{"compound": "Sc2Te3", "space_group": "P21/m", "system": "(010) surface, 8.1 Å film", "method": "WC", "theoretical minimum direct energy gap [eV]": 1.090}
{"compound": "Sr2Ti2Bi2OF2", "space_group": "I4/mmm", "system": "(100) surface, 4.1 Å film", "method": "HSE06", "theoretical minimum direct energy gap [eV]": 0.703}
{"compound": "CdSnHg2Se4", "space_group": "Pmn21", "system": "(010) surface, 15.0 Å film", "method": "r2SCAN", "theoretical minimum direct energy gap [eV]": 1.129}
{"compound": "CaFAt", "space_group": "P4/nmm", "system": "2D slab, 2 layers thick", "method": "HSEsol", "theoretical minimum direct energy gap [eV]": 4.176}
{"compound": "Bi5SbS2Te7", "space_group": "Cm", "system": "sheet, 1 layer", "method": "HISS", "theoretical minimum direct energy gap [eV]": 1.616, "hole effective mass (harmonic mean over directions) [m_0]": 0.531}
{"compound": "Na₄AgCl₅", "space_group": "R3̄m", "system": "(112̄0) surface, 7.9 Å thin film", "method": "HSE06", "theoretical minimum direct energy gap [eV]": 4.364}
{"compound": "YBiV₂O₈", "space_group": "I4̄m2", "system": "(100) surface, 3.6 Å thin film", "method": "HSE06", "theoretical minimum direct energy gap [eV]": 4.745, "measured": "bulk Bi0.5Y0.5VO4 (alloy, I41/amd): band gap 2.7 eV (diffuse reflectance onset)"}
{"compound": "In3NAsSb", "space_group": "Cm", "system": "(010) surface, 8.2 Å film", "method": "HSE06", "theoretical minimum direct energy gap [eV]": 1.189}